Simulation summary

crystal; symmetry; system; observed; theory; remark; result
InO; Immm; -; -; HSE; -; "ρ_calc 5.966 g/cm³; average nearest-neighbor distance 2.193 angstrom; lattice parameter a 3.916 angstrom; unit-cell parameter b 3.918 angstrom; lattice constant c 9.493 angstrom; ⟨dNN⟩ (In site, 3-fold coordination) 2.193 angstrom"
Ti3Ga7; C2/m; -; -; SG4; -; average volume per atom 15 Å^3/atom
V₃W₂C₂N₃; #160; -; -; LDA (VWN); -; theoretical Eg 0.0 eV
HgCdSeTe; #115; -; -; PET-OMat-S (machine-learned potential); without LO-TO splitting; ω_max(Γ) 159 1/cm
In₃AlNP₃; #156; -; -; GFN1-xTB (tight binding); -; "C44 16.81 GPa; ν (Hill average) 0.344; Vickers hardness (empirical model) 3.580 GPa; polycrystalline longitudinal sound velocity 4.800 km/s; transverse sound velocity vt of the polycrystalline aggregate 2.338 km/s; elastic Debye temperature θD 275.4 K"
Zn₆Hg₂S₆TeSe; #44; +1.6% biaxial strain parallel to (001); -; r²SCAN; -; "harmonic average of the effective mass of holes over crystal directions 0.300 m0; ΔE vs. the undeformed cell 2.427 meV/atom; average of the two in-plane principal stresses (tension taken as positive) 1.117 GPa"
Nb6ON5; I4/mmm; -; -; WC; -; DOS within ~0.4 eV of EF 0.581 states/eV per atom
C₂₈H₂₀F₄N₆; #11; -; volume 10.20 Å³/atom (100 K, diffraction); HSE06+D3(BJ); doubtful: the cell isn't fully relaxed; average volume per atom 10 Å^3/atom
SbAs₅S₃Se₆; #8; uniaxial [100] strain of +1.5%; -; PET-OMAD-S+D3(BJ) (machine-learned potential); -; average volume per atom 21 Å^3/atom
Sr₂BiAsO₂Te₃; #8; -; -; SevenNet-l3i5 (machine-learned potential); -; average volume per atom 28 Å^3/atom
intermetallic MoRh₃Al₂; #123; uniaxial [001] strain of -0.75%; -; r²SCAN; -; mean transverse strain ε_trans 0.225 %
intermetallic LiNbCoAl; #215; -; -; HSE; -; theoretical Eg 0.0 eV
Mn₃As₂O₈; #2; -; -; r2SCAN+rVV10; not the ground state; magnetization M 1.2 Bohr magnetons per atom
iridium ruthenium oxide Ir₃RuO₈; #71; +3% uniaxial deformation along [100], cell otherwise fixed; -; r2SCAN-L; -; DOS within ~0.4 eV of EF 0.501 states/eV per atom
titanium cobalt nickel germanide TiCoNi₂Ge₂; #99; -; -; r²SCAN; -; "DOS within ~0.2 eV of EF 0.455 states/eV per atom; spin polarization near EF -8.85 %; maximum local spin moment 1.774 μ_B"
Ge2N2O; Cmc21; -; -; mBJ; -; theoretical Eg 4.8 eV